[MACE-MPA-0 (machine-learned potential)] In2 Pb1 Rb2 Sn1 (P4mm): shear modulus (Hill average) = 7.14 GPa, Young's modulus (Hill average) = 18.15 GPa, elastic constant C11 = 22.38 GPa, elastic constant C12 = 10.36 GPa, elastic constant C13 = 8.20 GPa, elastic constant C33 = 21.03 GPa
[r²SCAN-L] Br6 F3 Lu2 Y1 (C2/m), [001] axis strained uniaxially by +0.5%: calculated smallest direct gap = 4.068 eV
[PBEsol] 4H-ZnS (P63mc) (remark: without LO-TO splitting): top optical phonon = 338 cm⁻¹ [experiment: ZnS (F-43m): highest zone-centre phonon 277 cm⁻¹ (Raman scattering at room temperature)]
[r²SCAN] SrCaSc2N2O2 (Pm) (remark: doubtful): mean electron mass = 0.51 electron masses
[PBEsol] Ca6 O2 Se3 (C2/m): volume = 22.1 Å³ per atom
[PBEsol] famatinite Cu₃SbS₄ (I-42m): volume = 18.9 Å³ per atom [experiment: volume 19.55 Å³/atom (diffraction)]
[rev-vdW-DF2] Ge2 Pt1 S6 (C2/m) (remark: doubtful: it includes the strain energy of another functional's geometry): energy of formation = -0.44 eV per atom
[OFR2] Ge2 Ti1 V2 W1 (P4mm): volume = 14.5 Å³ per atom
[r²SCAN+SOC] Ga2 In2 N2 P1 Sb1 (Pm): volume = 19.2 Å³ per atom
[r²SCAN-L] TaNbV (Imma): energy of formation = 0.03 eV per atom
[r²SCAN+SOC] Cu1 Ge1 P1 Te1 (R3m): volume = 23.1 Å³ per atom
[r²SCAN] ordered Mg₀.₅Cd₀.₅S₀.₂₅Te₀.₇₅ (Cm), pressurized to 1.5 GPa: static permittivity = 8.5